Calculated properties

compound, symmetry, theory, result, measured
Co, "Fm-3m, #225", DFT (PBE), volume 10.9 Å³/atom, "volume 11.13 Å³/atom (291 K, diffraction)"
ordered Zr0.5Ti0.5N, "P-6m2, #187", DFT (PBE), magnetic moment 0.14 μB/atom, -